Simulation summary

Formula & Symmetry & experiment & Functional & Volume [Å^3/atom] \\
\hline
tetragonal La8Ge5S & I-4 & - & r2SCAN & 29 \\
orthorhombic LaCuGa2 & Cmmm & - & r2SCAN & 20 \\
tetragonal Ba7SrTi8O24 & I4mm & - & HSE06 & 13 \\
alpha-FeP4 & P2_1/c & FeP4 (C2221): volume = 14.13 Å³/atom (diffraction) & r2SCAN & 14 \\